Simulation summary

Task: estimate the BEEF-vdW result for FeB-type titanium monosilicide (Pnma).
Answer: a-axis length 6.519 Å, lattice constant b 3.640 Å and lattice parameter c 4.999 Å
When TiSi (Pnma) is measured, a = 6.55, b = 3.64, c = 4.99 Å (published cell of synthetic TiSi, on the paper's own axes).